KAlP4O12 (C2/m): theory against experiment

Volume
- lab: 14.05 Å³/atom (296 K, diffraction)
- calculated, r2SCAN: 14.15 Å³/atom